{"formula": "cubic mercury(II) fluoride", "xc": "r²SCAN", "volume per atom [Å³ per atom]": 14.3, "measured": "volume = 14.17 Å³/atom (diffraction)"}
{"formula": "InSiTe3", "sg": "P-31m", "case": "+2.4% biaxial strain in the (0001) plane", "xc": "rVV10", "volume per atom [Å³ per atom]": 33.1}
{"formula": "HfRh2Co", "sg": "P4/mmm", "xc": "LDA", "remark": "doubtful: it relaxed to a cell whose proportions differ from the given one's by over 8%", "volume per atom [Å³ per atom]": 13.6}
{"formula": "BeSiBi2", "sg": "I-42d", "xc": "r²SCAN", "volume per atom [Å³ per atom]": 27.2}
{"formula": "Ba2AlTaO6 (barium aluminum tantalate)", "sg": "Fm-3m", "case": "at 8 GPa", "xc": "r2SCAN+D3(BJ)-ATM", "volume per atom [Å³ per atom]": 12.1}
{"formula": "ordered HgSe0.5Te0.5", "sg": "P3m1", "case": "at 0.5 GPa", "xc": "PET-MAD-S 1.6 (machine-learned potential)", "volume per atom [Å³ per atom]": 32.2}
{"formula": "Hg5S2Se3", "sg": "R3m", "xc": "Stillinger-Weber (force field)", "volume per atom [Å³ per atom]": 26.9}
{"formula": "LaScGa2", "sg": "P4/mmm", "case": "-0.5% uniaxial strain along [001]", "xc": "optB88-vdW", "volume per atom [Å³ per atom]": 22.7}